First-principles data

| crystal | space group | system | theory | result | lab value |
|---|---|---|---|---|---|
| CdCu6O8 | #225 | - | DFT-r2SCAN | energy of formation -0.75 eV/atom | - |
| GeAs4Se8 | #216 | - | r²SCAN+rVV10 | shear modulus 6 GPa; Young's modulus 18 GPa | - |
| Pt2LaSi | #63 | - | DFT-r2SCAN | volume 20.0 Å³/atom | - |
| Mn3N | P6322 | (11-22) surface | DFT-r2SCAN | surface energy 1.59 J/m2 | - |
| Sc4MgNi | F-43m | - | DFT-r2SCAN | volume 21.6 Å³/atom | - |
| murashkoite (FeP) | - | (011) slab | DFT-r2SCAN | surface energy 1.70 J/m2 | - |
| BiCa2F | #63 | - | GW (G0W0@HSE06) | calculated band gap 1.51 eV | - |
| Fe3MnZr2 | #166 | - | DFT-r2SCAN | energy of formation -0.19 eV/atom | - |
| CuGe2P3 | #9 | - | DFT-r2SCAN | bulk modulus 90 GPa | CuGe2P3 (alloy, F-43m): bulk modulus 86.7 GPa |
| MnFe7 | I4/mmm | (100) surface | DFT-r2SCAN | work function 4.66 eV | - |
| In2Y4O9 | #14 | - | DFT-r2SCAN | shear modulus 50 GPa; Young's modulus 126 GPa | - |
| Sr2Ba2As2O | #139 | - | DFT-r2SCAN | bulk modulus 47 GPa | - |
| ZnAl2GeN4 | I-42m | (103) surface | DFT-r2SCAN | surface energy 2.66 J/m2 | - |
| NiTaH3 | #63 | - | DFT-r2SCAN | net moment 0.00 μB/atom | - |
| Tl3BS3 | #11 | - | DFT-r2SCAN | electronic permittivity by r2SCAN 7.75 | - |
| AlCuTeS | #9 | - | DFT-HSE06 | calculated least direct gap 2.51 eV; calculated band gap with spin-orbit coupling 2.46 eV | - |